Computed values

Q: What does LDA give for LaNiSb in P63/mmc?
A: The energy of formation is -0.9 eV/atom.

Task: estimate the r2SCAN result for LiSi3P3 in Pbam.
Answer: bulk modulus 38 GPa

Task: estimate the r²SCAN+U+rVV10 result for MgMn2I6 in P-31m.
Answer: density 4.85 g/cm³ and energy above competing phases 0 meV/atom

Q: What does derived from the RPA on the spins' coupling (on r²SCAN+U's orbitals) give for Mn<sub>7</sub>F<sub>16</sub> in R-3?
A: The absolute difference in energy between parallel spins and the best other order by the RPA is 5.5 meV per magnetic atom.

Task: estimate the PBEsol result for NiIrSi in Pnma.
Answer: bulk modulus 260 GPa

Task: estimate the PBEsol+DMFT at 600 K with a fixed double counting, paramagnetic result for ZrTi<sub>3</sub>N<sub>4</sub> in Cmmm.
Answer: paramagnet's gap by DMFT 0.0 eV, mass enhancement by DMFT 1.19, electronic heat capacity coefficient γ by DMFT, per formula unit 9.5 mJ/(mol K²), largest instantaneous local moment along one axis by DMFT 1.46 μB and paramagnet's largest lasting local moment along one axis by DMFT 0.13 μB

Task: estimate the r2SCAN result for Sb2O3 in Pccn.
Answer: net moment 0.0 μB/atom

Q: What does r²SCAN+rVV10 give for gurimite (barium orthovanadate)?
A: The net moment is 0.0 μB/atom.

Task: estimate the GW (G₀W₀@HSE06) result for MgCdZn<sub>2</sub>S<sub>4</sub> in I-42m.
Answer: calculated band gap 3.9 eV

In the lab, ZnSe (F-43m) shows a density of 5.27 g/cm³ (Irtran 4) and a cohesive energy of 2.58 eV per atom (heats of formation).
Task: estimate the r²SCAN+rVV10 result for zinc-blende ZnSe in F-43m.
Answer: density 5.34 g/cm³, energy above competing phases -494 meV/atom and cohesive energy 3.02 eV/atom

Task: estimate the HSE06 result for Zn<sub>2</sub>ZrO<sub>4</sub> in P4<sub>3</sub>22.
Answer: calculated band gap 4.7 eV

Task: estimate the r2SCAN result for MgTi<sub>2</sub>O<sub>4</sub> in R3m.
Answer: energy of formation -3.1 eV/atom

Q: What does r2SCAN give for Sc<sub>5</sub>MgCo<sub>4</sub> in R-3m (remark: the magnetic order is undecided)?
A: The net moment is 0.1 μB/atom.

Task: estimate the r2SCAN result for Cs<sub>2</sub>LiBiF<sub>6</sub> in Fm-3m.
Answer: energy of formation -2.9 eV/atom

Task: estimate the r2SCAN result for ZrNi<sub>2</sub>Al<sub>5</sub> in I4/mmm.
Answer: bulk modulus 131 GPa

Q: What does r²SCAN+rVV10 give for a (041) slab of Tm<sub>2</sub>NiSn<sub>6</sub> in Cmmm (without spin polarization)?
A: The surface energy is 1.1 J/m2.

Task: estimate the r²SCAN+rVV10 result for Hg5TeSe4 in P3m1.
Answer: energy of formation -0.2 eV/atom

In experiments on Ag2SiO3 (P212121), the volume is 13.35 Å³/atom (diffraction).
Q: What does r²SCAN+rVV10 give for Ag2SiO3 in P212121?
A: The volume is 13 Å³/atom.

Q: What does r2SCAN give for Sc2NiSi in Amm2?
A: The net moment is 0.0 μB/atom.

Q: What does r2SCAN give for FeAl<sub>6</sub> in Cmcm?
A: The resistivity at 300 K of a square wire 8 nm wide in r2SCAN is 43.8 μΩ cm.

Task: estimate the r²SCAN+rVV10 result for Mg<sub>2</sub>CdZnS<sub>4</sub> in Pmn2<sub>1</sub>.
Answer: net moment 0.0 μB/atom

In experiments on ThTe (Pm-3m), the volume is 28.02 Å³/atom (diffraction).
Q: What does the RPA on the volume (on r²SCAN's orbitals) give for B2 thorium monotelluride?
A: The volume by the RPA is 28.26 Å³ per atom.

Task: estimate the r²SCAN+DMFT at 600 K with a fixed double counting result for Fe3Zn4 in P63/m.
Answer: magnetic ions' share of the states at the poorer edge of the gap by DMFT, taken as 0 if there is no gap or a wide band sets it 0.00 % and mean lasting moment of the Fe atoms by DMFT 1.58 μB

Q: What does r²SCAN, from the elastic constants give for Ti4WBi2 in I4/mcm?
A: The longitudinal sound speed of a polycrystal is 3.95 km/s, the shear sound speed of a polycrystal is 2.29 km/s and the Debye temperature from the elastic constants is 273 K.

Task: estimate the HSE06 result for SrCa<sub>2</sub>N<sub>2</sub> in P-3m1.
Answer: calculated least direct gap 2.94 eV

Task: estimate the HSE06 result for RbLiHgS<sub>2</sub> in I-4m2.
Answer: calculated band gap 2.0 eV

Q: What does r2SCAN give for Fe<sub>6</sub>CoSi in P4/mmm?
A: The volume is 11 Å³/atom.

Task: estimate the r2SCAN result for ZnAl<sub>2</sub>GeN<sub>4</sub> in Pmn2<sub>1</sub>.
Answer: energy of formation -1.0 eV/atom

Task: estimate the r2SCAN result for a (112) slab of ScPd<sub>2</sub>Si<sub>2</sub> in I4/mmm.
Answer: surface energy 1.4 J/m2

When NaRh2O4 (Pnma) is measured, the volume is 10.51 Å³/atom (diffraction).
Task: estimate the r2SCAN result for NaRh<sub>2</sub>O<sub>4</sub> in Fd-3m.
Answer: volume 12 Å³/atom

As measured, YAs (Fm-3m) has a formation enthalpy of -324 kJ/mol, or -1.68 eV/atom (298 K, thermochemical tables).
Task: estimate the r2SCAN result for NaCl-type yttrium monoarsenide.
Answer: energy of formation -1.8 eV/atom

Q: What does r²SCAN+rVV10 give for Sr<sub>2</sub>CaAsN in Imma?
A: The net moment is 0.0 μB/atom.